LaIrZn [Pnma], neutral vacant La site, 24-atom cell, chemical potentials of the pure elements by DFT-PBEsol -> E_form 4.02 eV
SnPt2S2Se4 [C2/m] by r2SCAN+rVV10 -> a-axis lattice constant 13.01 angstrom, unit-cell edge length b 3.707 angstrom, length of lattice vector c 8.449 angstrom
Rb2Cu2TiTe4 [C222], Cd replacing Cu (site 2 of 2), on 1 of 8 sublattice sites by DFT-PBEsol -> energy of substitution 0.56 eV
(110) RuCo2Al3 surface [P4/mmm], film 8.2 angstroms in thickness by DFT (LDA) -> WF 4.89 eV
dicalcium silicate (Ca2SiO4) [C2/c] by rigid-ion Morse (force field) (remark: doubtful: it relaxed to a cell whose proportions differ from the given one's by over 8%) -> volume per atom 13.3 Å^3/atom; vs experiment: Ca2SiO4 (P21/c): volume = 12.24 Å³/atom (diffraction)
La14InSn [P4/mmm], neutral interstitial In, 32-atom cell, chemical potentials of the pure elements by vdW-DF2 (remark: doubtful: it includes the strain energy of another functional's geometry) -> E_form 1.42 eV
Pb4SnSSe4 [I4/m], (100) surface, 14.3 Å film by DFT-PBEsol -> calculated band gap E_g 0.22 eV
Sc3In2Te6 [C2/m], Bi replacing In, on 1 of 6 sublattice sites by DFT (LDA) -> density of states N(E) averaged over approximately E_F ± 0.4 eV 0.175 states/eV per atom
Sr6SiGeO2 [Pmn21] by LAK (remark: doubtful: it includes the strain energy of another functional's geometry) -> E_f -1.50 eV atom⁻¹
Rb2TiF5 [Immm] by PBEsol+DMFT -> maximum long-time d-shell magnetic moment in the paramagnetic phase 0.981 Bohr magnetons, largest instantaneous d-electron local moment 1.212 Bohr magnetons
Sr3Cu2Ga7 [C2/m] by PET-OMAD-S (machine-learned potential) -> volume per atom 19.6 Å^3/atom
CoPtAl2 [P4/mmm] by MS1 -> volume per atom 12.9 Å^3/atom
Cd3Hg2Zn2S7 [Cm], Bi replacing Hg (site 1 of 2), on 1 of 6 sublattice sites by r2SCAN+SOC (remark: doubtful: it includes the strain energy of another functional's geometry) -> energy of substitution 1.50 eV
NiTa2Se6, sheet by DFT-PBEsol -> WF 5.16 eV
(100) Sr2Pd2Ag surface [P4/mbm], film 11.1 angstroms in thickness by DFT (LDA) (remark: doubtful: it includes the strain energy of another functional's geometry) -> surface energy γ 0.90 J/m^2
InGa4Al2As7 [R3m], neutral As vacancy (site 2 of 7), 42-atom cell, from the pure elements by r2SCAN+D3(BJ) (remark: doubtful: it includes the strain energy of another functional's geometry) -> E_form 4.57 eV
ZrMo3C2N2 [C2/m] by DFT (r2SCAN) -> E_f -0.48 eV atom⁻¹
(110) Pd3Te2 surface [Cmcm], film 11.1 angstroms in thickness by DFT-PBEsol (remark: doubtful) -> density of states N(E) averaged over approximately E_F ± 0.2 eV 0.492 states/eV per atom
(11-20) K3Na3Bi2 surface [P3m1], film 11.3 angstroms in thickness by hybrid DFT (HSE06) -> E_vac − E_VBM 3.18 eV
Ba2Mg2Ga [P-1], Si replacing Ga, on 1 of 6 sublattice sites by DFT-PBEsol -> energy of substitution 0.02 eV
SrAu4Sn [F-43m], neutral vacant Sn site, 24-atom cell, chemical potentials of the pure elements by hybrid DFT (HSE06) (remark: doubtful: it includes the strain energy of another functional's geometry) -> E_form 0.82 eV
Zr2PtSi2Ge, (100)-oriented film, slab thickness of about 8 Å, indexed in the ordered cell, Ge atoms nearest the surface replaced with Ti by DFT (r2SCAN) (remark: doubtful) -> WF 3.94 eV
Cd2Zn4S3Se3 [Pm], I replacing Se (site 2 of 3), on 1 of 6 sublattice sites by DFT (LDA) (remark: doubtful: it includes the strain energy of another functional's geometry) -> energy of substitution 1.29 eV
(11-20) Sc4C2SSe surface [P-6m2], film 5.2 angstroms in thickness by DFT (LDA) -> E_vac − E_CBM 3.92 eV